Computed values

* PdCoGe [No. 129], (100) surface, 7.1 Å film: optB88-vdW density of states N(E) averaged over approximately E$_F$ ± 0.2 eV 1.067 states/eV per atom, spin polarisation of the electronic states near the Fermi level -57.67 %, maximum site-projected spin moment 0.979 μ_B
* NiRuSi$_4$ [No. 123], (101) surface, 9.6 Å film: PBE work function φ 4.97 eV
* BiSbSe$_3$ [No. 160], 2D sheet, 3 layers: HSE06 calculated smallest valence-to-conduction band gap at the same k-point 0.558 eV
* LiIO3 [P63], (10-10) surface, 14.0 Å film: PBEsol average nearest-neighbor distance ⟨d$_{NN}$⟩ 1.873 Å, slab thickness d between the centres of the outermost atoms 14.27 Å, closest atom–atom distance 1.805 Å
* α-elemental iron, (110) surface, 5.9 Å film: PBE density of states N(E) averaged over approximately E$_F$ ± 0.2 eV 1.003 states/eV per atom, spin polarisation of the electronic states near the Fermi level -40.86 %, maximum site-projected spin moment 2.672 μ_B
* MoWSi$_4$ [No. 65], (100) surface, 4.6 Å film: PET-OMAD-S (machine-learned potential) surface energy σ 2.24 J/m^2
* Ru$_2$WZr$_3$Si$_3$ [No. 38], (010) surface, 5.9 Å film: r2SCAN (remark: doubtful: it includes the strain energy of another functional's geometry) surface energy σ 2.62 J/m^2
* GaMoSi [No. 153], (0001) surface, 11.0 Å film: PBE average nearest-neighbor distance ⟨d$_{NN}$⟩ 2.573 Å, slab thickness d between the centres of the outermost atoms 9.104 Å, closest atom–atom distance 2.492 Å
* Sn$_4$Ni$_3$ [No. 12], (110) surface, 3.9 Å film: r2SCAN work function φ 4.49 eV
* rock-salt rubidium chloride [No. 225]: PBE+D3 effective mass of electrons 0.44 m₀; vs experiment: electron mass 1.03 m_e (polaron mass, cyclotron resonance)
* FePtNi [P3m1], (11-20) surface, 6.6 Å film: PBEsol magnetic moment per atom 1.32 μ_B/atom
* Ta2O5 [Pbam], W substituting for Ta, 1 in 8: HSE06 calculated widest band gap in the vicinity of the Fermi level 3.645 eV, calculated HOMO-LUMO energy gap ΔE$_{HL}$ 0.000 eV; vs experiment: undoped Ta2O5 (phase not stated): band gap 3.9 eV
* L10 CuAu: PBEsol ΔE$_f$ -0.07 eV/atom; vs experiment: formation enthalpy -18 kJ/mol (at 320 K, by liquid tin solution calorimetry)
* boron nitride [No. 216], (110) surface, 7.7 Å film: LDA calculated band gap E$_g$ 2.32 eV; vs experiment: bulk BN (cubic, F-43m): band gap 6.4 eV
* monoclinic copper germanium sulphide, (010) surface, 16.7 Å film: PET-OMat-S (machine-learned potential) surface energy σ 0.36 J/m^2
* In6Ga4Al2As9N3 [P3m1]: PBEsol ΔE$_f$ -0.06 eV/atom